K2Al2Sb2O7 (#164) was studied in r²SCAN, where its volume equals 17.1 Å³ per atom. Experiment gives it a volume of 17.00 Å³/atom (293 K, diffraction).
yttrium hexaboride (#221) was studied in r²SCAN, where its shear modulus equals 88 GPa and its Young's modulus equals 227 GPa. Experimentally, it has a Young's modulus of 383 GPa.
Within r²SCAN, the (103) surface of MgZnSnO4 (P4322) (remark: may be polar) is found to have a surface energy of 1.59 J/m².
TiNbC2 (titanium niobium carbide) (#166) was studied in r²SCAN, where its density equals 6.39 g/cm³, its energy above competing phases equals 7 meV/atom, its cohesive energy equals 7.42 eV/atom and its states at Fermi level equals 0.30 per eV per atom.
Within r²SCAN+rVV10, yttrium digermanate (#11) is found to have a net moment of 0.00 μB per atom.
intermetallic ScNiAl (#189) was studied in r²SCAN, where its energy of formation equals -0.64 eV per atom.
Ca7FePt24O48 (calcium iron platinum oxide) (#65) was studied in HSE, where its calculated band gap equals 1.13 eV.
the LaSi3N5 (001) surface (#19) was studied in r²SCAN, where its semilocal ionisation energy equals 5.22 eV and its semilocal electron affinity equals 1.52 eV.
The (023) face of Hf4AlC2 (hafnium aluminum carbide) (#63) was studied in r²SCAN, where its work function equals 3.66 eV.
ZrIrAl (P-62m) was studied in r²SCAN, where its energy of formation equals -1.00 eV per atom.
Within r²SCAN, HfSb (hafnium antimonide) (#63) is found to have an energy of formation of -0.62 eV per atom.
Within HSE, Al31NbO48 (R3) is found to have a calculated band gap of 2.19 eV.
barium metatitanate (#38) was studied in HSE, where its net moment equals 0.00 μB per atom.
Sr3SbBO3 (#194) was studied in r²SCAN, where its shear modulus equals 39 GPa and its Young's modulus equals 95 GPa.
The (10-10) surface of K2Ga4O7 (P-31m) was studied in r²SCAN+rVV10, where its ionization potential equals 5.23 eV.
CoNiAs2 (cobalt nickel arsenide) (#164) was studied in r²SCAN, where its density equals 8.07 g/cm³, its energy above competing phases equals 42 meV/atom, its cohesive energy equals 3.99 eV/atom and its states at Fermi level equals 0.57 per eV per atom.
Within r²SCAN, the (103) surface of SrAu2Ga2 (P4/nmm) is found to have a surface energy of 0.81 J/m².
Within the study of adsorption in HSE06 (starting from r²SCAN's structures), the bismuth vanadium tetraoxide (010) surface (#60) is found to have an adsorption energy of CO by HSE06 of -0.11 eV.
The point defect Si_N in β-trisilicon tetranitride (#176) was studied in the study of a defect (r²SCAN, along one configuration coordinate), where its width of the defect's emission band at half its height, at 300 K equals 0.61 eV and its defect's Huang-Rhys factor equals 8.5.
intermetallic Mg4Rh3Zn (#139) was studied in r²SCAN, where its shear modulus equals 56 GPa and its Young's modulus equals 144 GPa.
The neutral point defect V_Te in Cs2Pb2Te3 (cesium lead telluride) (#15) (μ_Te at the Te-rich limit) was studied in r²SCAN+rVV10, where its defect formation energy equals 2.26 eV.
Within r²SCAN, BeNi32N16 (I4/mmm) (no spin) is found to have an energy of formation of 0.12 eV per atom.
NiNb2O6 (P42/mnm) was studied in r²SCAN+U+rVV10, where its net moment equals 0.00 μB per atom.
scheelite-type potassium tetraoxotechnetate(VII) was studied in an optimally tuned hybrid (PBE-based, with a spin-orbit correction), where its calculated excess of the least direct gap over the band gap, by the optimally tuned hybrid equals 0.00 eV.